Q: What does HSE06+D3 give for In2Se3 (R-3m)?
A: The ΔE_f is -0.62 eV/atom.
Experiment gives In2Se3 (hexagonal) a formation enthalpy of -343 kJ/mol.

Q: What does r²SCAN+rVV10 give for BaMnSnBi (I4/mmm)?
A: The maximum local moment m_max is 4.24 μ_B, the saturation magnetisation μ_0M_s is 0.00 T, the magnitude of the spin polarisation of the Fermi-level density of states is 0.00 % and the energy gain of the FM state over the most stable alternative spin configuration is -286 meV per magnetic atom.

Q: What does DFT (r2SCAN) give for the (11-1) surface of ScNbO4 (P21)?
A: The surface energy γ is 1.03 J/m².

Task: estimate the DFT (r2SCAN) result for Mg6CBi2 (Fm-3m).
Answer: V/N 20.6 Å³/atom

Q: What does DFT (r2SCAN) give for Y2AsN (R-3m)?
A: The modulus of rigidity (G) is 65 GPa and the elastic modulus (E) is 164 GPa.

Q: What does r²SCAN, for the best-conducting or the mean polarisation give for Sc4Ca6Li2O11 (R-3m)?
A: The lowest plasmon energy (best-conducting or mean polarization) is 1.98 eV.

Q: What does DFT (r2SCAN) give for wurtzite BAs (P6_3mc)?
A: The V/N is 13.7 Å³/atom.
In the lab, BAs (F-43m) shows a volume of 13.63 Å³/atom (diffraction).

Task: estimate the DFT (r2SCAN) result for the (11-22) surface plane of CrWSi4 (P6_422) (nonmagnetic calculation).
Answer: electron work function 4.48 eV

Task: estimate the Boltzmann equation in r²SCAN result for Tl2GaGe2Si2BO12 (I-4) (temperature: 300).
Answer: r2SCAN BTE lattice thermal conductivity at 300 K, averaged over x, y and z 0.87 W m⁻¹ K⁻¹, lowest principal lattice thermal conductivity at 300 K from the phonon Boltzmann equation with r2SCAN force constants 0.84 W m⁻¹ K⁻¹, ratio of largest to smallest principal lattice thermal conductivity at 300 K from the phonon Boltzmann equation at the r²SCAN level 1.10, mean phonon Γ/ω (r2SCAN, 300 K) 4.9 % and wave-like tunneling fraction of the lattice thermal conductivity at 300 K calculated with r2SCAN 75 %

Q: What does r²SCAN+U give for CrHfSbO6 (P42nm)?
A: The mean free path at which the normalized cumulative κ_ph reaches 0.5 at 300 K in r²SCAN+U BTE calculations is 117.0 nm and the relative weight of four-phonon processes in the scattering of heat-conducting phonons at 300 K (r2SCAN+U Boltzmann transport) is 2.9 %.

Task: estimate the DFT (r2SCAN) result for Al4Mn4Si3 (I4/mmm).
Answer: magnetic moment 0.00 Bohr magnetons per atom

Q: What does r²SCAN+rVV10 give for marcasite-type RuSb2?
A: The V/N is 21.3 Å³/atom.
In experiments on it, the volume is 21.05 Å³/atom (diffraction).